Simulation summary

C15 ScCo<sub>2</sub> / HSE06 / V/N: 15 Å3/atom; vs experiment: volume = 13.63 Å³/atom (diffraction)
Cs<sub>3</sub>Nb<sub>2</sub>AsSe<sub>11</sub> (space group No. 9) / PBE+D3 / V/N: 31 Å3/atom; vs experiment: volume = 31.08 Å³/atom (diffraction)
layered LiVO<sub>2</sub> / PBEsol / V/N: 8 Å3/atom
Ca<sub>12</sub>Al<sub>14</sub>O<sub>33</sub> (space group No. 82) / revPBE / V/N: 15 Å3/atom
fluorite-type SrF<sub>2</sub> / HSE06 / V/N: 16 Å3/atom; vs experiment: volume = 15.54 Å³/atom (diffraction)
BaCuB<sub>2</sub>O<sub>5</sub> (space group No. 5) / BLYP / V/N: 14 Å3/atom; vs experiment: volume = 13.04 Å³/atom (diffraction)
211 MAX phase Nb<sub>2</sub>AlC / r2SCAN / V/N: 15 Å3/atom
eta-TiNi<sub>3</sub> (space group No. 194) / PBE0 / V/N: 11 Å3/atom; vs experiment: volume = 11.67 Å³/atom (diffraction)
marcasite FeTe<sub>2</sub> / AM05 / V/N: 20 Å3/atom; vs experiment: volume = 21.44 Å³/atom (diffraction)
BaHgS<sub>2</sub> (space group No. 26) / optB86b-vdW / V/N: 28 Å3/atom; vs experiment: volume = 27.86 Å³/atom (296 K, diffraction)
L12 FePd<sub>3</sub> / PBE / V/N: 15 Å3/atom
Rb<sub>2</sub>CO<sub>3</sub> (space group No. 14) / PBE+D3 / V/N: 18 Å3/atom; vs experiment: volume = 17.98 Å³/atom (diffraction)